Computed values

| formula | space group | system | method | remark | result | lab value |
|---|---|---|---|---|---|---|
| rhombohedral Sc₃VO₆ | R3̄, No. 148 | Ti_V center (site 2 of 2), 1 in 4 | HSE06 | doubtful: it includes the strain energy of another functional's geometry | ΔE_sub -0.54 eV | - |
| orthorhombic Mo₁₀B₅C | F222, No. 22 | far pair | r2SCAN+D3(BJ)-ATM | - | electronic DOS in a window of about ±0.4 eV centered on the Fermi energy 0.521 states/eV per atom | - |
| ZrRu6P4 | P-6m2 | neutral Ru vacancy (4-fold site), 33-atom cell, from the pure elements | rev-vdW-DF2 | doubtful: it includes the strain energy of another functional's geometry | formation energy E_f 1.19 eV | - |
| delafossite ScCuO₂ | R3̄m, No. 166 | As_O center, 12.5% As | optPBE-vdW | - | computed maximum gap around the Fermi energy 1.462 eV; computed energy gap between occupied and unoccupied states 0.000 eV | undoped ScCuO2 (3-layer polytype, R-3m): optical gap 3.88 eV (powder, UV-vis absorption spectra) |
| stannite Cu₂ZnSiTe₄ | - | - | HISS | - | computed maximum gap around the Fermi energy 1.508 eV; computed energy gap between occupied and unoccupied states 1.508 eV | band gap 1.47 eV (tetragonal) |
| monoclinic Ag₄SiSe₄ | Cm, No. 8 | Co_Ag center (site 2 of 3), 1 in 16 | HSE12s | - | computed maximum gap around the Fermi energy 0.448 eV; computed energy gap between occupied and unoccupied states 0.448 eV; net spin magnetization integrated over the cell 2 μB; maximum site-projected spin moment 2.059 μB | - |
| Ta2Co3Al3 | P-4m2 | Fe substituting for Co (next to 6 Al, 2 Co and 4 Ta), 1 in 12 | r2SCAN | doubtful: it includes the strain energy of another functional's geometry | ΔE_sub 0.14 eV | - |
| Ti3NbCo8Al4 | Pm-3m | - | AM05 | - | electronic DOS in a window of about ±0.4 eV centered on the Fermi energy 0.703 states/eV per atom; spin polarisation in the vicinity of the Fermi level 22.58 %; maximum site-projected spin moment 0.592 μB | - |
| tetragonal WCo₃Ni₄ | I4/mmm, No. 139 | Fe_Co center (next to 4 Co and 8 Ni), 1 in 12 | PBEsol | - | ΔE_sub -0.21 eV | - |
| orthorhombic BaCa₂Sn | Cmcm, No. 63 | (110) facet, 9.5 Å film | r2SCAN+SOC | - | electronic DOS in a window of about ±0.2 eV centered on the Fermi energy 0.811 states/eV per atom | - |
| tetragonal ScPt₂Zn | I4̄m2, No. 119 | (100) facet, 7.6 Å film | r2SCAN+rVV10 | - | computed bandgap energy 0.00 eV | - |
| cubic ReTe₂ | Pa3̄, No. 205 | (001) facet, 6.5 Å film | r2SCAN | - | mean NN distance 2.694 Å; distance between the top and bottom atomic planes of the slab 3.527 Å; minimum nearest-neighbour distance 2.694 Å | - |